Simulation summary

According to PBEsol on HSE06 bands + spin-orbit coupling, Cd2SSe (space group P-4m2, no. 115) (remark: doubtful) has a hole mobility at 300 K (in the basal plane) of 44.30 cm²/(V s), a hole mobility at 300 K (along c) of 34.02 cm²/(V s), a hole mobility at 300 K (in the strained plane, on average) of 39.16 cm²/(V s) and a hole mobility at 300 K (normal to the strained plane) of 44.30 cm²/(V s).

According to PBEsol on HSE06 bands + spin-orbit coupling, AlInSc2N4 (space group R3m, no. 160) has a hole mobility at 300 K (in the basal plane) of 71.17 cm²/(V s), a hole mobility at 300 K (along c) of 201.8 cm²/(V s), a hole mobility at 300 K (in the strained plane, on average) of 71.17 cm²/(V s) and a hole mobility at 300 K (normal to the strained plane) of 201.8 cm²/(V s).

According to PBEsol on HSE06 bands + spin-orbit coupling, CaMgTe2 (space group R-3m) has a hole mobility at 300 K (in the basal plane) of 40.47 cm²/(V s), a hole mobility at 300 K (along c) of 75.96 cm²/(V s), a hole mobility at 300 K (in the strained plane, on average) of 40.47 cm²/(V s) and a hole mobility at 300 K (normal to the strained plane) of 75.96 cm²/(V s).

At the PBEsol on HSE06 bands + spin-orbit coupling level, wurtzite BP (space group P63mc) (remark: doubtful) shows a hole mobility at 300 K (in the basal plane) of 2175 cm²/(V s), a hole mobility at 300 K (along c) of 1734 cm²/(V s), a hole mobility at 300 K (along the stress) of 2175 cm²/(V s) and a hole mobility at 300 K (across the stress, on average) of 1954 cm²/(V s). As measured, BP (F-43m) has a hole mobility of 500 cm²/(V s) (300 K, drift mobility, purest material). As measured, BP (adamantine, F-43m) has a hole mobility of 500 cm²/(V s) (300 K, Hall mobility). As measured, BP (sphalerite, low-temperature, F-43m) has a hole mobility of 70 cm²/(V s) (298 K).

According to PBEsol on HSE06 bands + spin-orbit coupling, B4 MgSe has a hole mobility at 300 K (in the basal plane) of 11.93 cm²/(V s), a hole mobility at 300 K (along c) of 29.50 cm²/(V s), a hole mobility at 300 K (along the stress) of 11.93 cm²/(V s) and a hole mobility at 300 K (across the stress, on average) of 20.71 cm²/(V s).

According to PBEsol on HSE06 bands + spin-orbit coupling, WZn3N4 (space group I-42m, no. 121) has a hole mobility at 300 K (in the basal plane) of 30.38 cm²/(V s), a hole mobility at 300 K (along c) of 20.73 cm²/(V s), a hole mobility at 300 K (in the strained plane, on average) of 25.56 cm²/(V s) and a hole mobility at 300 K (normal to the strained plane) of 30.38 cm²/(V s).

According to PBEsol on HSE06 bands + spin-orbit coupling, Zn2GeSiN4 (space group I-4) has a hole mobility at 300 K (in the basal plane) of 21.88 cm²/(V s), a hole mobility at 300 K (along c) of 17.10 cm²/(V s), a hole mobility at 300 K (in the strained plane, on average) of 21.88 cm²/(V s) and a hole mobility at 300 K (normal to the strained plane) of 17.10 cm²/(V s).

According to PBEsol on HSE06 bands + spin-orbit coupling, wurtzite BN has a hole mobility at 300 K (in the basal plane) of 561.9 cm²/(V s), a hole mobility at 300 K (along c) of 349.3 cm²/(V s), a hole mobility at 300 K (along the stress) of 561.9 cm²/(V s) and a hole mobility at 300 K (across the stress, on average) of 455.6 cm²/(V s). Measurements on BN (cubic, F-43m) find a hole mobility of 500 cm²/(V s) (300 K) and a hole mobility of 500 cm²/(V s) (5e+18 carriers per cm³, Hall mobility, p-type).

According to PBEsol on HSE06 bands + spin-orbit coupling, Zr2N2S (space group P-3m1) has a hole mobility at 300 K (in the basal plane) of 181.3 cm²/(V s), a hole mobility at 300 K (along c) of 222.4 cm²/(V s), a hole mobility at 300 K (along the stress) of 222.4 cm²/(V s) and a hole mobility at 300 K (across the stress, on average) of 181.3 cm²/(V s).

According to PBEsol on HSE06 bands + spin-orbit coupling, Zn2STe (space group P-4m2) (remark: doubtful) has a hole mobility at 300 K (in the basal plane) of 192.3 cm²/(V s), a hole mobility at 300 K (along c) of 92.58 cm²/(V s), a hole mobility at 300 K (along the stress) of 92.58 cm²/(V s) and a hole mobility at 300 K (across the stress, on average) of 192.3 cm²/(V s).

At the PBEsol on HSE06 bands + spin-orbit coupling level, Al3GaN4 (space group P-4m2, no. 115) shows a hole mobility at 300 K (in the basal plane) of 38.93 cm²/(V s), a hole mobility at 300 K (along c) of 24.25 cm²/(V s), a hole mobility at 300 K (in the strained plane, on average) of 38.93 cm²/(V s) and a hole mobility at 300 K (normal to the strained plane) of 24.25 cm²/(V s).

At the PBEsol on HSE06 bands + spin-orbit coupling level, Al2GaInN4 (space group I-4, no. 82) shows a hole mobility at 300 K (in the basal plane) of 25.50 cm²/(V s), a hole mobility at 300 K (along c) of 25.16 cm²/(V s), a hole mobility at 300 K (in the strained plane, on average) of 25.50 cm²/(V s) and a hole mobility at 300 K (normal to the strained plane) of 25.16 cm²/(V s).

According to PBEsol on HSE06 bands + spin-orbit coupling, chalcopyrite ZnSiN2 has a hole mobility at 300 K (in the basal plane) of 46.11 cm²/(V s), a hole mobility at 300 K (along c) of 42.76 cm²/(V s), a hole mobility at 300 K (in the strained plane, on average) of 46.11 cm²/(V s) and a hole mobility at 300 K (normal to the strained plane) of 42.76 cm²/(V s).

At the PBEsol on HSE06 bands + spin-orbit coupling level, 3R-MoSe2 shows a hole mobility at 300 K (in the basal plane) of 225.7 cm²/(V s), a hole mobility at 300 K (along c) of 118.1 cm²/(V s), a hole mobility at 300 K (along the stress) of 225.7 cm²/(V s) and a hole mobility at 300 K (across the stress, on average) of 171.9 cm²/(V s).

At the PBEsol on HSE06 bands + spin-orbit coupling level, 4H-SiC (space group P6_3mc, no. 186) shows a hole mobility at 300 K (in the basal plane) of 128.3 cm²/(V s), a hole mobility at 300 K (along c) of 124.0 cm²/(V s), a hole mobility at 300 K (in the strained plane, on average) of 128.3 cm²/(V s) and a hole mobility at 300 K (normal to the strained plane) of 124.0 cm²/(V s). Experiment gives it a hole mobility of 120 cm²/(V s) (4H, in the basal plane, 298 K), a hole mobility of 120 cm²/(V s) (4H, along c, 298 K) and a hole mobility of 120 cm²/(V s) (4H, 300 K).

At the PBEsol on HSE06 bands + spin-orbit coupling level, AlGaB2N4 (space group R3m, no. 160) shows a hole mobility at 300 K (in the basal plane) of 42.01 cm²/(V s), a hole mobility at 300 K (along c) of 2.331 cm²/(V s), a hole mobility at 300 K (in the strained plane, on average) of 42.01 cm²/(V s) and a hole mobility at 300 K (normal to the strained plane) of 2.331 cm²/(V s).

At the PBEsol on HSE06 bands + spin-orbit coupling level, Ga3NP2 (space group I-4m2) shows a hole mobility at 300 K (in the basal plane) of 229.6 cm²/(V s), a hole mobility at 300 K (along c) of 141.7 cm²/(V s), a hole mobility at 300 K (along the stress) of 141.7 cm²/(V s) and a hole mobility at 300 K (across the stress, on average) of 229.6 cm²/(V s).

According to PBEsol on HSE06 bands + spin-orbit coupling, Al2InNP2 (space group I-4m2, no. 119) has a hole mobility at 300 K (in the basal plane) of 140.8 cm²/(V s), a hole mobility at 300 K (along c) of 67.46 cm²/(V s), a hole mobility at 300 K (along the stress) of 67.46 cm²/(V s) and a hole mobility at 300 K (across the stress, on average) of 140.8 cm²/(V s).

According to PBEsol on HSE06 bands + spin-orbit coupling, Al3As2Sb (space group I-4m2, no. 119) has a hole mobility at 300 K (in the basal plane) of 677.1 cm²/(V s), a hole mobility at 300 K (along c) of 342.7 cm²/(V s), a hole mobility at 300 K (in the strained plane, on average) of 677.1 cm²/(V s) and a hole mobility at 300 K (normal to the strained plane) of 342.7 cm²/(V s).

According to PBEsol on HSE06 bands + spin-orbit coupling, MgTe (space group R-3m) (remark: doubtful) has a hole mobility at 300 K (in the basal plane) of 38.42 cm²/(V s), a hole mobility at 300 K (along c) of 135.4 cm²/(V s), a hole mobility at 300 K (in the strained plane, on average) of 38.42 cm²/(V s) and a hole mobility at 300 K (normal to the strained plane) of 135.4 cm²/(V s).

At the PBEsol on HSE06 bands + spin-orbit coupling level, ZnGeP2 (space group P-4m2, no. 115) (remark: doubtful) shows a hole mobility at 300 K (in the basal plane) of 345.9 cm²/(V s), a hole mobility at 300 K (along c) of 372.3 cm²/(V s), a hole mobility at 300 K (in the strained plane, on average) of 345.9 cm²/(V s) and a hole mobility at 300 K (normal to the strained plane) of 372.3 cm²/(V s). In the lab, ZnGeP2 (I-42d) shows a hole mobility of 20 cm²/(V s) (1e+11 carriers per cm³, 298 K) and a hole mobility of 20 cm²/(V s) (295 K). In the lab, ZnGeP2 (chalcopyrite, I-42d) shows a hole mobility of 20 cm²/(V s).

At the PBEsol on HSE06 bands + spin-orbit coupling level, Al2GaScN4 (space group R3m, no. 160) shows a hole mobility at 300 K (in the basal plane) of 33.66 cm²/(V s), a hole mobility at 300 K (along c) of 0.288 cm²/(V s), a hole mobility at 300 K (in the strained plane, on average) of 33.66 cm²/(V s) and a hole mobility at 300 K (normal to the strained plane) of 0.288 cm²/(V s).

According to PBEsol on HSE06 bands + spin-orbit coupling, AlGaScN3 (space group P3m1, no. 156) has a hole mobility at 300 K (in the basal plane) of 34.84 cm²/(V s), a hole mobility at 300 K (along c) of 243.4 cm²/(V s), a hole mobility at 300 K (in the strained plane, on average) of 34.84 cm²/(V s) and a hole mobility at 300 K (normal to the strained plane) of 243.4 cm²/(V s).

According to PBEsol on HSE06 bands + spin-orbit coupling, As2SSe2 (space group R-3m, no. 166) has a hole mobility at 300 K (in the basal plane) of 122.1 cm²/(V s), a hole mobility at 300 K (along c) of 108.3 cm²/(V s), a hole mobility at 300 K (in the strained plane, on average) of 122.1 cm²/(V s) and a hole mobility at 300 K (normal to the strained plane) of 108.3 cm²/(V s).

According to PBEsol on HSE06 bands + spin-orbit coupling, GeSi2 (space group P3m1) (remark: doubtful) has a hole mobility at 300 K (in the basal plane) of 1409 cm²/(V s) and a hole mobility at 300 K (across the stress, on average) of 1409 cm²/(V s).

According to PBEsol on HSE06 bands + spin-orbit coupling, CdBeSe2 (space group P-4m2, no. 115) has a hole mobility at 300 K (in the basal plane) of 118.2 cm²/(V s), a hole mobility at 300 K (along c) of 86.05 cm²/(V s), a hole mobility at 300 K (in the strained plane, on average) of 118.2 cm²/(V s) and a hole mobility at 300 K (normal to the strained plane) of 86.05 cm²/(V s).

According to PBEsol on HSE06 bands + spin-orbit coupling, TaNO (space group I4_1md, no. 109) has a hole mobility at 300 K (in the basal plane) of 127.7 cm²/(V s), a hole mobility at 300 K (along c) of 59.96 cm²/(V s), a hole mobility at 300 K (in the strained plane, on average) of 127.7 cm²/(V s) and a hole mobility at 300 K (normal to the strained plane) of 59.96 cm²/(V s).